DFT results

Calculations on alpha-SnSe (space group Pnma) (-2.4% biaxial strain in the (100) plane) with rev-vdW-DF2 yield a volume of 26.3 Å³/atom. Experiment gives unstrained SnSe (Fm-3m) a volume of 27.27 Å³/atom (diffraction). With PET-OMat-S (machine-learned potential), we obtain for face-centered cubic hafnium metal a bulk modulus of 89 GPa. In experiments on Hf (P63/mmc), the bulk modulus is 108.5 GPa (polycrystal average from elastic constants). Calculations on Cu2CN2 (space group I4/mmm) with GGA-PBEsol yield a lattice constant a of 3.569 Å, a lattice constant c of 9.339 Å, a density of 4.666 g/cm³, a mean distance to the nearest neighbour of 1.582 Å, a shortest distance from N to its first shell of neighbours of 1.242 Å and a longest distance from N to its first shell of neighbours of 1.242 Å. Calculations on palladium nickel platinum germanide (Pd2NiPtGe4) (space group Pm) (ε_biax = -3% in the (100) plane) with GGA-PBEsol yield a lattice constant a of 5.824 Å, a lattice constant b of 3.471 Å, a lattice constant c of 5.897 Å, a density of 10.55 g/cm³, a mean distance to the nearest neighbour of 2.432 Å and a shortest distance from Ni to its first shell of neighbours of 2.399 Å. Calculations on platinum palladium selenide (PtPdSe4) (space group P21/c) (ε_biax = +0.5% in the (001) plane) with optB88-vdW (remark: doubtful: the gap is so narrow that the bands may be crossed or inverted) yield a calculated band gap of 0.10 eV. With PBE+D3(BJ), we obtain for ordered GaTe0.5Se0.5 (space group P-6m2) a bulk modulus of 30 GPa. Calculations on MnZnTiO4 (space group Imma) (-0.75% uniaxial strain along [001]) with rigid-ion Morse (force field) yield a volume of 11.3 Å³/atom. Calculations on scandium aluminum selenide (ScAlSe3) (space group P63/mmc) with GGA-PBEsol yield a density of 4.393 g/cm³, a mean distance to the nearest neighbour of 2.541 Å, a lattice constant a of 4.122 Å, a lattice constant c of 15.87 Å and a mean distance from the Sc site to its 6 nearest neighbours of 2.745 Å. Calculations on ordered Si0.5Ge0.5 (space group Pmma) (under biaxial strain of +1% in the (001) plane, other dimensions fixed) with GGA-PBE yield an energy relative to the unstrained cell of 2.188 meV/atom and a mean in-plane stress, positive in tension of 1.687 GPa. Calculations on Sr2PtO2S2 (space group Imm2) (uniaxially strained by -0.5% along [001]) with GGA-PBE yield an energy relative to the unstrained cell of 0.275 meV/atom and a uniaxial stress, positive in tension of -0.778 GPa. Calculations on potassium trifluorocobaltate(II) (space group P4/mmm) (under 1.5 GPa) with r²SCAN yield a volume of 12.9 Å³/atom. Experimentally, KCoF3 (Pm-3m) at ambient pressure has a volume of 13.49 Å³/atom (diffraction). With GGA-PBE, we obtain for hafnium tungsten oxide (HfWO4) (space group P21) (ε_biax = +1.5% in the (001) plane) a volume of 11.3 Å³/atom. With PBE+D3, we obtain for Zn4SbB3O10 (space group Cm) (using the Cd4SbB3O10 cell parameters) a hole mass (harmonic mean over directions) of 2.801 m_e. With GGA-PBEsol, we obtain for HfZr2GeO8 (space group P-4m2) (under 12 GPa) a volume of 10.2 Å³/atom. Calculations on Mn5Ni3Al5 intermetallic (space group R3m) with GGA-PBE yield a volume of 13.0 Å³/atom. Calculations on ZrSi2O6 (space group C222) with LDA yield an electron effective mass of 0.60 m_e. With PBE+D3(BJ), we obtain for WMoS4 (space group P21/m) (remark: doubtful: the average over energy may be far from the value at the Fermi level itself, and can even change the other way) a density of states within about 0.4 eV of the Fermi level of 0.308 states/eV per atom. With LDA, we obtain for WZrS3Se (space group P3m1) (under biaxial strain of +2.4% in the (0001) plane, other dimensions fixed) (remark: doubtful) a density of states within about 0.2 eV of the Fermi level of 0.216 states/eV per atom. Calculations on ordered W0.25Mo0.75O3 (space group Pm) with r2SCAN+rVV10 (remark: doubtful: it includes the strain energy of another functional's geometry) yield a formation energy of -2.15 eV/atom. Calculations on orthorhombic yttrium orthochromite (ε_biax = +1.5% in the (001) plane) with GGA-PBEsol (remark: not the ground state) yield a lattice constant a of 5.608 Å, a lattice constant b of 7.603 Å, a lattice constant c of 5.119 Å, a density of 5.748 g/cm³, a mean distance to the nearest neighbour of 2.033 Å and a shortest distance from O to its first shell of neighbours of 1.984 Å. In the lab, YCrO3 (orthorhombic perovskite, Pnma) shows a = 5.52, b = 7.53, c = 5.239 Å (300 K, Pnma setting, neutron powder diffraction, on the paper's own axes). In the lab, unstrained YCrO3 (perovskite, Pnma) shows a density of 5.746 g/cm³ (from unit-cell volume). Calculations on HfZr3Si2Ge2 (space group Pm) with GGA-PBE yield a density of states within about 0.2 eV of the Fermi level of 0.230 states/eV per atom. With r²SCAN, we obtain for NbCrAlC (space group P-6m2) (+2.4% biaxial strain in the (11-20) plane, other dimensions held) a density of states within about 0.2 eV of the Fermi level of 0.673 states/eV per atom, an energy relative to the unstrained cell of 19.47 meV/atom and a mean in-plane stress, positive in tension of 9.626 GPa. With GGA-PBEsol, we obtain for MgCAg3 (space group Pm-3m) a density of 7.617 g/cm³, a mean distance to the nearest neighbour of 2.318 Å, a lattice constant a of 4.281 Å and a mean distance from the Ag site to its 2 nearest neighbours of 2.141 Å. With LDA+SOC, we obtain for hcp osmium a mean Fermi velocity of 7.524 10⁵ m/s.